Simulation summary

The (100) facet of ordered Ge0.8Si0.2 [C2/m, #12] (H-passivated thin film, t = 5.7 Å) was studied in PBE (remark: doubtful: the cell's symmetry or starting geometry may have kept it from a lower structure), where its calculated direct gap E_g,dir equals 1.710 eV. Experimentally, Ge0.8Si0.2 (hexagonal (lonsdaleite, 2H) random alloy, P63/mmc) has a band gap of 0.57 eV (nanostructure, 4 K, photoluminescence). B2 cesium bromide was studied in PBE+D3(BJ), where its isotropic aggregate V_P equals 2.465 km/s, its v_t (polycrystal) equals 1.420 km/s and its Θ_D (elastic) equals 137.2 K. Measurements on CsBr (Pm-3m) find a longitudinal speed of sound of 2.478 km/s (CsCl type, single crystal, 298 K, Hill average of single-crystal constants, ultrasonic pulse), a transverse speed of sound of 1.393 km/s (CsCl structure, polycrystal, derived from elastic constants and density, VRH average) and a Debye temperature of 149 K (from elastic constants, ultrasonic elastic constants at low temperature). A Ta_Te center in Na2Cu2TeO6 [C2/m, #12] (1-in-4 replacement) was studied in PBEsol, where its cell parameter a equals 5.794 angstrom, its b equals 8.611 angstrom, its cell length c equals 6.009 angstrom, its mean dopant-site bond length (CN = 6) equals 2.005 angstrom and its per-atom volume change ΔV/V_0 equals -0.131 %. Within LDA (VWN), Pd5Pt3GeSi7 [Pm] is found to have a density of states within about 0.4 eV of the Fermi energy of 0.279 states/eV per atom. Within r2SCAN, Ag2NiSn [P4/nmm, #129] is found to have a density of states within about 0.4 eV of the Fermi energy of 0.420 states/eV per atom. Within HSE06@PBE, a sheet of AgAlCl4 [C2/m] (4 layers) is found to have a calculated direct gap E_g,dir of 4.667 eV. A neutral Sb_Al center (site 6 of 6) in Al2SbBi [Pm, #6] (supercell of 24 atoms) was studied in r2SCAN, where its calculated energy separation between the highest filled and lowest empty states equals 0.000 eV. The (010) facet of ZrTa2C3 [Pmmn, #59] (slab thickness = 6.8 Å) was studied in r2SCAN, where its work function Φ equals 3.4 eV. Within HSE06@PBE, the (100) facet of thallium gallium diselenide [I4/mcm, #140] (slab thickness = 3.9 Å) is found to have an electron affinity (EA) of 4.4 eV. Within LDA, a two-dimensional structure of 3R-MoSSe [R3m, #160] (4 layers thick) (remark: doubtful) is found to have a work function Φ of 5.9 eV. Within PBEsol, the (11-20) facet of GaAlO3 [R3c, #161] (slab thickness = 9.8 Å) is found to have a VBM depth below vacuum of 7.1 eV. La2ScS3 [Immm, #71] was studied in SCAN (remark: doubtful: it includes the strain energy of another functional's geometry), where its formation energy per atom equals -2.3 eV atom⁻¹. The (100) surface of AgIn [C2/m] (14.4 Å film) was studied in WC (remark: doubtful), where its density of states within about 0.2 eV of the Fermi energy equals 0.333 states/eV per atom. Within PBEsol, the (11-20) facet of Al2NP [P3m1, #156] (slab thickness = 5.2 Å) is found to have a VBM depth below vacuum of 5.4 eV. The (11-20) surface of InGaMgO4 [R3m] (6.7 Å film) was studied in r2SCAN, where its electron affinity (EA) equals 3.9 eV. A neutral P vacancy (site 4 of 4) in Hf3Si3P8 [C2] (28-atom cell, from the pure elements) was studied in PET-OMat-S (machine-learned potential), where its E_form equals 1.0 eV.